DFT results

PET-MAD-S 1.6 (machine-learned potential) run on In2Ga2P3As (Amm2) finished: mixing enthalpy with respect to Amm2 In4P3As and Amm2 Ga4P3As = 25.14 meV/atom
PBEsol run on Nb2SC MAX phase (P63/mmc) finished: cell parameter a = 3.265 angstrom, c-axis lattice parameter = 11.56 angstrom, crystallographic density Dx = 7.151 g cm⁻³, average distance from each atom to its closest neighbor = 2.289 angstrom, minimum distance between any two atoms = 2.189 angstrom [measured: a = 3.278, c = 11.49 Å (powder XRD)]
PET-OMat-S (machine-learned potential) run on ordered Ba0.1Sr0.1Ca0.8 (P4/m, no. 83) finished: heat of formation = 0.0 eV atom⁻¹
LDA run on CNb2P (P63/mmc, no. 194), neutral missing Nb atom (V(Nb)), 32-atom simulation cell, with respect to the elemental phases (remark: doubtful: it includes the strain energy of another functional's geometry) finished: E_f = 4.3 eV
PBE run on Hf2S8SnZr (C2/m, no. 12) finished: average nearest-neighbor distance around Sn (CN = 6) = 2.607 angstrom, average nearest-neighbor distance around Zr (CN = 6) = 2.584 angstrom
LDA run on Al3P2Sb (Cc, no. 9), neutral antisite Sb on the Al sublattice (Sb(Al)) (site 1 of 3), 36-atom simulation cell, with respect to the elemental phases (remark: doubtful: it includes the strain energy of another functional's geometry) finished: E_f = 2.3 eV
PBE run on TiNi2Al (Fm-3m), (110) surface, 4.2 Å film finished: work function = 4.3 eV
PBEsol run on As3GaIn2 (I-4m2, no. 119), neutral missing Ga atom (V(Ga)), periodic cell with 30 atoms finished: mean radial shift ⟨Δr⟩ of the defect's first neighbours (negative if inward) = -0.259 angstrom, greatest distance moved by any host atom = 0.273 angstrom
PBEsol run on AlSn3TiW (Cc, no. 9) finished: heat of formation = -0.1 eV atom⁻¹
HSEsol run on Ge2N2O, (110) film, about 9 Å thick, with Sb for the outermost N finished: E_vac − E_CBM = 4.5 eV
PBE run on N2NbTi (P-6m2, no. 187) finished: D(E) averaged from about 0.2 eV below to about 0.2 eV above EF = 0.616 states/eV per atom, ⟨vF⟩ = 2.420 10⁵ m/s
PW91 run on platinum, slab cut parallel to the (111) plane, ~14 Å thick, outermost Pt replaced by Ru finished: D(E) averaged from about 0.2 eV below to about 0.2 eV above EF = 1.494 states/eV per atom